First-principles data

Compound & Symmetry & System & Theory & Remark & Computed band gap [eV] & measured \\
\hline
Bi2MgMnO6 & P21/c & - & HSE06 & - & 2.46 & - \\
α-Sb$_2$Te$_3$ & - & - & r²SCAN & - & 0.50 & band gap 0.28 eV \\
Bi4HgSe7 & P-3m1 & - & HSE06 & - & 0.75 & - \\
barium tin phosphide Ba$_3$SnP$_3$ & #14 & - & DD-r2SCANH with spin-orbit coupling & - & 1.49 & - \\
ilmenite-type ZnTiO3 & R-3 & start: r²SCAN & GW (G0W0 from r2SCAN) & - & 5.17 & band gap 3.06 eV \\
CdAsP & #96 & - & r²SCAN & - & 1.54 & - \\
Y3Ni6Zn5 & Immm & - & r2SCANh & - & 0.00 & - \\
cuprite (Cu$_2$O) & - & - & HSEsol & - & 2.05 & band gap 2.06 eV (cuprite) \\
BiMg$_2$O$_2$(AsO$_4$) & #63 & - & G0W0 with spin-orbit coupling & - & 5.41 & - \\
ordered Mg$_{0.25}$Hg$_{0.25}$Zn$_{0.5}$S & #121 & - & DD-r2SCANH with spin-orbit coupling & - & 3.17 & - \\
Fe5Pd7 & P4/mmm & - & PBEsol & - & 0.00 & - \\
Hf3Ga3C5 & P63/mmc & - & r²SCAN & - & 0.00 & - \\
intermetallic LaCu$_4$Al & #65 & - & r²SCAN & - & 0.00 & - \\
Sr2ReN3 & C2/c & - & r²SCAN & - & 0.00 & - \\
ordered Ba$_{0.5}$Sr$_{0.5}$O$_2$ & #12 & - & r²SCAN & - & 3.50 & - \\
Ag8 Al4 Pr1 & #139 & - & r²SCAN & 4f levels left out & 0.00 & - \\